SrPdAu4 (P-6m2) / DFT (r2SCAN) / ΔEf -0.5 eV per atom
cubic Cs2KMoBr6 (Fm-3m) / DFT (LDA) / maximum local spin moment 2.045 μ_B
chalcopyrite BeSiN2, +1% (110) biaxial strain / DFT (r2SCAN) / out-of-plane strain ε⊥ for the (110) orientation -0.351 %
theta-Al2O3 (C2/m) / DFT (LDA) / volume per atom 9 Å³ per atom; vs expt.: volume 9.37 Å³/atom (diffraction)
Ga4Al2BP7 (R3m) / DFT-PBEsol / polycrystalline transverse sound velocity 3.876 km s⁻¹ / Debye temperature ΘD from the average sound velocity 480.7 K
tetragonal CsCaP (P4/nmm) / DFT (r2SCAN) / min. optical phonon freq. at Γ (imag. as negative) 49.74 1/cm / mean electronic dielectric constant ε∞ 5.247 / long-wavelength index of refraction (isotropic average) 2.291 / Δn (ne − no) -0.047
Bi3S3O2 (I4/mmm), +3% uniaxial strain along [100] / rVV10 / strain energy 5.208 meV atom⁻¹ / uniaxial stress (tension positive) 2.586 GPa
orthorhombic WAl2 (Cmcm), at p = 6 GPa / hybrid DFT (HSE06) / min. optical phonon freq. at Γ (imag. as negative) 134.7 1/cm
tetragonal BaAuSeF (P4/nmm) / PET-MAD-S 1.6 (machine-learned potential) / volume per atom 22 Å³ per atom
trigonal Pt2AgS3 (P-3m1) / hybrid DFT (HSE06) / crystal density 8.636 g/cm3 / mean NN distance 2.419 angstrom / lattice constant a 7.059 angstrom / length of lattice vector c 5.295 angstrom / mean Pt–neighbor distance (4 nearest neighbors) 2.343 angstrom
tetragonal Nb4CuIn (I422) / SCAN+rVV10 / volume per atom 18 Å³ per atom
Ga3AlSb4 (P3m1) / PET-OMAD-S (machine-learned potential) / ΔEf -0.1 eV per atom
rhombohedral LaFCl2 (R3m) / rVV10 / ω_max(Γ) of the simulation cell 359.2 1/cm
Cu2TeI2Br4 (P-1) / HSE06+D3(BJ) / ΔEf -0.5 eV per atom
cubic LiPdP (F-43m) / DFT-PBEsol (remark: without LO-TO splitting) / highest-frequency Γ mode without LO–TO splitting 427 1/cm
orthorhombic HfZrO4 (Pmn2_1), +3% axial strain in the [100] direction / DFT (r2SCAN) / volume per atom 10 Å³ per atom
tetragonal Li2AgBiS4 (I-42m) / optPBE-vdW (remark: doubtful) / electron band mass 0.33 m0
VPb2Br6 (C2/m), on the lattice of VPb2I6 / rVV10 / maximum local spin moment 2.679 μ_B
trigonal KNaCu2Se2 (P-3m1), -3% (0001) biaxial strain / DFT-PBEsol / calculated bandgap 0.2 eV
orthorhombic MgCuZn (Imma) / hybrid DFT (HSE06) / ΔEf -0.2 eV per atom
orthorhombic Zn3STe2 (Cmc2_1) / HISS / calculated bandgap 3.0 eV
tetragonal HfPt2Zn (P4/mmm) / DFT (LDA) / min. optical phonon freq. at Γ (imag. as negative) 62.57 1/cm
orthorhombic BaYAgSSe2 (Cmcm) / PET-MAD-S 1.6+D3(BJ) (machine-learned potential) / incompressibility 51 GPa
tetragonal Y3Ru2In (P4/mmm), +1% (110) biaxial strain / hybrid DFT (HSE06) / DOS near EF (about ±0.2 eV) 0.424 states/eV per atom / strain energy 1.965 meV atom⁻¹ / direction-averaged in-plane stress σip (positive for tension) 1.338 GPa